[r2SCAN+U] PdCu2O3 in C2/c: theoretical band gap = 1.21 eV
[B3LYP] Ti7AlKO16 in Pm: theoretical band gap = 4.90 eV
[r2SCANh] CdGaAlSiAs4 in I-4: theoretical band gap = 1.25 eV
[HSE] SiSeS in I2_12_12_1: theoretical band gap = 3.52 eV
[HSE] beta-cadmium diphosphide: theoretical band gap = 2.14 eV; vs lab value: band gap = 2.02 eV (single crystal, 293 K)
[HSE] AuSbS2 in C2/c: theoretical band gap = 2.09 eV
[HSE] ordered Mg0.5Zn0.5Te in Pna2_1: theoretical band gap = 2.74 eV
[HSE] GeSiS4 in I-4: theoretical band gap = 3.64 eV
[r²SCAN] ZnSc8Hf7N16 in R-3m: theoretical band gap = 0.00 eV
[HSE] CeV4O12 in Pbcn: theoretical band gap = 3.08 eV
[r2SCAN+rVV10] chromium(VI) oxide (CrO3) in Pnma: theoretical band gap = 2.11 eV; vs lab value: CrO3 (phase not stated): optical gap = 2.0 eV (crystalline phase)
[HSE] Ta2PaB3O12 in C2/c: theoretical band gap = 4.81 eV
[r2SCAN+rVV10] BeMgF4 in Cmcm: theoretical band gap = 8.21 eV
[HSE] Ag2SiO3 in Cmc21: theoretical band gap = 1.73 eV
[HSE] CrGeO3 in P-31m: theoretical band gap = 4.65 eV
[DD-r2SCANH] Al2H3F3 in P1: theoretical band gap = 8.39 eV
[HSE] TmBN2 in R-3m (remark: 4f levels left out): theoretical band gap = 4.03 eV
[HSE] CuAsS2 in R-3: theoretical band gap = 1.58 eV
[HSE] Cd4GeTeS5 in Cc: theoretical band gap = 2.44 eV
[r2SCAN+rVV10] La3Mg2N4 in R-3m: theoretical band gap = 0.00 eV
[HSE] V2HoK3O8 in P-3m1 (remark: 4f levels left out): theoretical band gap = 4.98 eV
[HSE] Lu4Pt3N4 in P-43m (remark: without spin-orbit coupling): theoretical band gap = 0.00 eV
[r²SCAN] Y2SrH4O2 in I4/mmm: theoretical band gap = 1.07 eV
[HSE] trifluorosulfonium tetrafluoroborate ((SF3)(BF4)) in I23: theoretical band gap = 7.87 eV